MgCoGe in #129 / r2SCAN (remark: metallic, and in good metals electrons carry most of the heat) / carrier thermal conductivity at 300 K according to the Wiedemann–Franz law: 43 W/m-K / Pugh ratio (K/G): 1.56 / longitudinal elastic wave velocity (vl): 5.37 km s⁻¹ / shear wave velocity: 3.16 km s⁻¹ / vm: 3.50 km s⁻¹ / θD: 422 K / minimum lattice thermal conductivity: 1.1 W/m-K
BaPtGa3 in #107 / r2SCAN (remark: metallic, and in good metals electrons carry most of the heat) / carrier thermal conductivity at 300 K according to the Wiedemann–Franz law: 29 W/m-K / Pugh ratio (K/G): 2.21 / longitudinal elastic wave velocity (vl): 3.72 km s⁻¹ / shear wave velocity: 1.97 km s⁻¹ / vm: 2.21 km s⁻¹ / θD: 235 K / minimum lattice thermal conductivity: 0.55 W/m-K
Sc6S5 in C2/m / r2SCAN (remark: metallic, and in good metals electrons carry most of the heat) / carrier thermal conductivity at 300 K according to the Wiedemann–Franz law: 11 W/m-K / Pugh ratio (K/G): 1.82 / longitudinal elastic wave velocity (vl): 6.90 km s⁻¹ / shear wave velocity: 3.88 km s⁻¹ / vm: 4.32 km s⁻¹ / θD: 485 K / minimum lattice thermal conductivity: 1.2 W/m-K
HoCo2Ge2 in I4/mmm / r2SCAN (remark: metallic, and in good metals electrons carry most of the heat) / electronic contribution to the thermal conductivity (WF law, PBEsol, 300 K): 42 W/m-K / Pugh ratio (K/G): 1.72 / longitudinal elastic wave velocity (vl): 4.96 km s⁻¹ / shear wave velocity: 2.84 km s⁻¹ / vm: 3.15 km s⁻¹ / θD: 376 K / minimum lattice thermal conductivity: 0.95 W/m-K
PdPtCu6 in P4/mmm / r2SCAN (remark: metallic, and in good metals electrons carry most of the heat) / carrier thermal conductivity at 300 K according to the Wiedemann–Franz law: 220 W/m-K / Pugh ratio (K/G): 3.12 / longitudinal elastic wave velocity (vl): 4.74 km s⁻¹ / shear wave velocity: 2.25 km s⁻¹ / vm: 2.53 km s⁻¹ / θD: 325 K / minimum lattice thermal conductivity: 0.96 W/m-K
MgHfZrAg in P4mm / r2SCAN (remark: metallic, and in good metals electrons carry most of the heat) / carrier thermal conductivity at 300 K according to the Wiedemann–Franz law: 43 W/m-K / Pugh ratio (K/G): 1.76 / longitudinal elastic wave velocity (vl): 4.26 km s⁻¹ / shear wave velocity: 2.42 km s⁻¹ / vm: 2.69 km s⁻¹ / θD: 291 K / minimum lattice thermal conductivity: 0.67 W/m-K
NiAs-type CrTe / r2SCAN (remark: metallic, and in good metals electrons carry most of the heat) / electronic contribution to the thermal conductivity (WF law, PBEsol, 300 K): 22 W/m-K / Pugh ratio (K/G): 3.25 / longitudinal elastic wave velocity (vl): 3.83 km s⁻¹ / shear wave velocity: 1.79 km s⁻¹ / vm: 2.02 km s⁻¹ / θD: 209 K / minimum lattice thermal conductivity: 0.50 W/m-K
Ni3Ge2 in #51 / r2SCAN (remark: metallic, and in good metals electrons carry most of the heat) / carrier thermal conductivity at 300 K according to the Wiedemann–Franz law: 30 W/m-K / Pugh ratio (K/G): 2.12 / longitudinal elastic wave velocity (vl): 5.79 km s⁻¹ / shear wave velocity: 3.12 km s⁻¹ / vm: 3.48 km s⁻¹ / θD: 446 K / minimum lattice thermal conductivity: 1.2 W/m-K
TiNiIn in P63/mmc / r2SCAN (remark: metallic, and in good metals electrons carry most of the heat) / carrier thermal conductivity at 300 K according to the Wiedemann–Franz law: 19 W/m-K / Pugh ratio (K/G): 2.29 / longitudinal elastic wave velocity (vl): 5.27 km s⁻¹ / shear wave velocity: 2.77 km s⁻¹ / vm: 3.10 km s⁻¹ / θD: 369 K / minimum lattice thermal conductivity: 0.96 W/m-K
SbAs2Se6 in #15 / r2SCAN+rVV10 (remark: metallic, and in good metals electrons carry most of the heat) / κe at 300 K (Wiedemann–Franz, r2SCAN): 3.0 W/m-K / Pugh ratio (K/G): 1.59 / longitudinal elastic wave velocity (vl): 3.12 km s⁻¹ / shear wave velocity: 1.83 km s⁻¹ / vm: 2.02 km s⁻¹ / θD: 205 K / minimum lattice thermal conductivity: 0.44 W/m-K
BaPdSi3 in #107 / r2SCAN (remark: metallic, and in good metals electrons carry most of the heat) / carrier thermal conductivity at 300 K according to the Wiedemann–Franz law: 28 W/m-K / Pugh ratio (K/G): 1.72 / longitudinal elastic wave velocity (vl): 5.14 km s⁻¹ / shear wave velocity: 2.94 km s⁻¹ / vm: 3.26 km s⁻¹ / θD: 358 K / minimum lattice thermal conductivity: 0.83 W/m-K; vs experiment: Debye temperature 344 K (polycrystal, calorimetric, low-temperature heat capacity)
Hf2CuAs4 in #115 / r2SCAN (remark: metallic, and in good metals electrons carry most of the heat) / carrier thermal conductivity at 300 K according to the Wiedemann–Franz law: 50 W/m-K / Pugh ratio (K/G): 1.96 / longitudinal elastic wave velocity (vl): 4.57 km s⁻¹ / shear wave velocity: 2.52 km s⁻¹ / vm: 2.80 km s⁻¹ / θD: 317 K / minimum lattice thermal conductivity: 0.77 W/m-K
SrY2Se3 in #164 / r2SCAN+rVV10 (remark: metallic, and in good metals electrons carry most of the heat) / κe at 300 K (Wiedemann–Franz, r2SCAN): 9.9 W/m-K / Pugh ratio (K/G): 2.04 / longitudinal elastic wave velocity (vl): 4.61 km s⁻¹ / shear wave velocity: 2.51 km s⁻¹ / vm: 2.80 km s⁻¹ / θD: 283 K / minimum lattice thermal conductivity: 0.62 W/m-K
SrMg2InSn in I4mm / r2SCAN (remark: metallic, and in good metals electrons carry most of the heat) / carrier thermal conductivity at 300 K according to the Wiedemann–Franz law: 50 W/m-K / Pugh ratio (K/G): 1.40 / longitudinal elastic wave velocity (vl): 4.29 km s⁻¹ / shear wave velocity: 2.60 km s⁻¹ / vm: 2.87 km s⁻¹ / θD: 282 K / minimum lattice thermal conductivity: 0.57 W/m-K
TaRuGe in P-6m2 / r2SCAN (remark: metallic, and in good metals electrons carry most of the heat) / carrier thermal conductivity at 300 K according to the Wiedemann–Franz law: 25 W/m-K / Pugh ratio (K/G): 2.52 / longitudinal elastic wave velocity (vl): 5.31 km s⁻¹ / shear wave velocity: 2.70 km s⁻¹ / vm: 3.03 km s⁻¹ / θD: 363 K / minimum lattice thermal conductivity: 0.97 W/m-K
In3Se4 in #166 / r2SCAN+rVV10 (remark: metallic, and in good metals electrons carry most of the heat) / κe at 300 K (Wiedemann–Franz, r2SCAN): 7.4 W/m-K / Pugh ratio (K/G): 2.04 / longitudinal elastic wave velocity (vl): 3.29 km s⁻¹ / shear wave velocity: 1.79 km s⁻¹ / vm: 2.00 km s⁻¹ / θD: 203 K / minimum lattice thermal conductivity: 0.44 W/m-K
Sc4RhPd3 in #123 / r2SCAN (remark: metallic, and in good metals electrons carry most of the heat) / carrier thermal conductivity at 300 K according to the Wiedemann–Franz law: 64 W/m-K / Pugh ratio (K/G): 3.36 / longitudinal elastic wave velocity (vl): 5.01 km s⁻¹ / shear wave velocity: 2.31 km s⁻¹ / vm: 2.60 km s⁻¹ / θD: 298 K / minimum lattice thermal conductivity: 0.79 W/m-K
HfRh2Ir in #123 / r2SCAN (remark: metallic, and in good metals electrons carry most of the heat) / carrier thermal conductivity at 300 K according to the Wiedemann–Franz law: 72 W/m-K / Pugh ratio (K/G): 1.85 / longitudinal elastic wave velocity (vl): 5.31 km s⁻¹ / shear wave velocity: 2.97 km s⁻¹ / vm: 3.31 km s⁻¹ / θD: 398 K / minimum lattice thermal conductivity: 1.0 W/m-K
Ni6In2N in Fm-3m / r2SCAN (remark: metallic, and in good metals electrons carry most of the heat) / carrier thermal conductivity at 300 K according to the Wiedemann–Franz law: 53 W/m-K / Pugh ratio (K/G): 3.16 / longitudinal elastic wave velocity (vl): 5.20 km s⁻¹ / shear wave velocity: 2.45 km s⁻¹ / vm: 2.76 km s⁻¹ / θD: 361 K / minimum lattice thermal conductivity: 1.1 W/m-K
Y5Zr3N8 in R-3m / r2SCAN (remark: metallic, and in good metals electrons carry most of the heat) / carrier thermal conductivity at 300 K according to the Wiedemann–Franz law: 49 W/m-K / Pugh ratio (K/G): 1.37 / longitudinal elastic wave velocity (vl): 7.93 km s⁻¹ / shear wave velocity: 4.82 km s⁻¹ / vm: 5.32 km s⁻¹ / θD: 666 K / minimum lattice thermal conductivity: 1.7 W/m-K
HfZr2Cu in #123 / r2SCAN (remark: metallic, and in good metals electrons carry most of the heat) / carrier thermal conductivity at 300 K according to the Wiedemann–Franz law: 18 W/m-K / Pugh ratio (K/G): 2.19 / longitudinal elastic wave velocity (vl): 4.49 km s⁻¹ / shear wave velocity: 2.39 km s⁻¹ / vm: 2.67 km s⁻¹ / θD: 293 K / minimum lattice thermal conductivity: 0.70 W/m-K
Zr4C2SbAs in #187 / r2SCAN (remark: metallic, and in good metals electrons carry most of the heat) / carrier thermal conductivity at 300 K according to the Wiedemann–Franz law: 8.7 W/m-K / Pugh ratio (K/G): 2.42 / longitudinal elastic wave velocity (vl): 5.82 km s⁻¹ / shear wave velocity: 3.00 km s⁻¹ / vm: 3.36 km s⁻¹ / θD: 388 K / minimum lattice thermal conductivity: 0.99 W/m-K
Hf3Zr in Pmm2 / r2SCAN (remark: metallic, and in good metals electrons carry most of the heat) / carrier thermal conductivity at 300 K according to the Wiedemann–Franz law: 22 W/m-K / Pugh ratio (K/G): 1.87 / longitudinal elastic wave velocity (vl): 3.98 km s⁻¹ / shear wave velocity: 2.23 km s⁻¹ / vm: 2.48 km s⁻¹ / θD: 261 K / minimum lattice thermal conductivity: 0.59 W/m-K
Zr2CS MAX phase / r2SCAN (remark: metallic, and in good metals electrons carry most of the heat) / carrier thermal conductivity at 300 K according to the Wiedemann–Franz law: 46 W/m-K / Pugh ratio (K/G): 1.46 / longitudinal elastic wave velocity (vl): 7.39 km s⁻¹ / shear wave velocity: 4.42 km s⁻¹ / vm: 4.89 km s⁻¹ / θD: 584 K / minimum lattice thermal conductivity: 1.5 W/m-K